DFT results

Mn3CuN (P-4m2)
functional: PBEsol
volume: 10.6 Å³/atom

Ti2WHfO8 (Pmmm, orthorhombic)
functional: MACE-MPA-0 (machine-learned potential)
volume: 11.7 Å³/atom

AgNiSi2O6 (C2/c)
functional: PBE+U
volume: 11.5 Å³/atom

CaCu5-type Ni5Th
functional: MACE-MPA-0 (machine-learned potential)
volume: 14.1 Å³/atom
experiment: volume = 13.96 Å³/atom (diffraction)

MgZnSnO4 (Imma)
functional: PET-OMAD-S (machine-learned potential)
volume: 11.7 Å³/atom

PtTaSe4 (P2/m, monoclinic)
functional: PBE+D3(BJ)
volume: 21.7 Å³/atom

Ti3HfO8 (C2/m, monoclinic), (001) plane strained biaxially by +2.4%
functional: PBE
volume: 11.4 Å³/atom

A15 V3Si, (001) plane strained biaxially by +1.5%
functional: SevenNet-0 (machine-learned potential)
volume: 13.2 Å³/atom
experiment: unstrained V3Si (Pm-3n): volume = 13.15 Å³/atom (diffraction)

Sb2AlAs3 (P3m1)
functional: PET-OMat-S (machine-learned potential)
volume: 32.2 Å³/atom

ZrGa3 (I4/mmm)
functional: PET-MAD-S 1.6 (machine-learned potential)
volume: 17.2 Å³/atom
experiment: volume = 17.21 Å³/atom (diffraction)

Fe13Y3Si2 (P6/mmm, hexagonal)
functional: PBE
volume: 14.3 Å³/atom

InPt5P (P4/mmm, tetragonal)
functional: PBE
volume: 16.1 Å³/atom

NbPbBa2O6 (P4/mmm, tetragonal)
functional: PBEsol
volume: 15.4 Å³/atom

Ta2LiRbO6 (Fm-3m, cubic), external pressure of 2.5 GPa
functional: AM05
volume: 12.4 Å³/atom

InGaP2 (P3m1), -1.6% biaxial strain in the (0001) plane
functional: PET-OMat-S (machine-learned potential)
volume: 23.1 Å³/atom

AlW3 (Fm-3m)
functional: PW91
volume: 15.8 Å³/atom